Computed values

Ca2GaAlSi2 in Imm2 was studied in r2SCAN+rVV10, where its volume equals 21.4 Å³/atom.
CeFeSi2 in P2_1/m (without spin polarization) was studied in DFT-r2SCAN, where its volume equals 16.7 Å³/atom.
KIO2F2 in P2_1 was studied in r2SCAN+rVV10, where its volume equals 16.6 Å³/atom. Experiment gives KIO2F2 (Pca21) a volume of 17.53 Å³/atom (diffraction).
Within r2SCAN+rVV10, Y5Ir2Pb in I4/mcm is found to have a volume of 25.4 Å³/atom.
Within r2SCAN+rVV10, CsRbPt in P63/mmc is found to have a volume of 34.1 Å³/atom.
NaGa2 in P4/nmm was studied in DFT-r2SCAN, where its volume equals 21.5 Å³/atom.
Within DFT-r2SCAN, gamma-TiH in P4_2/mmc is found to have a volume of 9.9 Å³/atom.
LiBa2NF2 in Immm was studied in DFT-r2SCAN, where its volume equals 21.0 Å³/atom.
Within DFT-r2SCAN, IrPtB in P-3m1 is found to have a volume of 12.2 Å³/atom.
Within DFT-PBEsol, BiSbO3 in Pna2_1 is found to have a volume of 17.1 Å³/atom.
Within DFT-r2SCAN, Ba2NH in R-3m is found to have a volume of 24.0 Å³/atom. Experiment gives Ba2NH (R-3m) a volume of 23.97 Å³/atom (293 K, diffraction).
Within DFT-r2SCAN, GeBrF in Pnma is found to have a volume of 24.6 Å³/atom.
Within rev-vdW-DF2, SnICl in Pnma is found to have a volume of 31.3 Å³/atom.
RbNa2B3O6 in Cc was studied in DFT-HSE06, where its volume equals 13.5 Å³/atom.
1T-TiTe2 in P-3m1 was studied in r2SCAN+D4, where its volume equals 27.7 Å³/atom. In experiments on it, the volume is 26.76 Å³/atom (diffraction).
KLaMgCl6 in P3 was studied in r2SCAN+rVV10, where its volume equals 23.4 Å³/atom.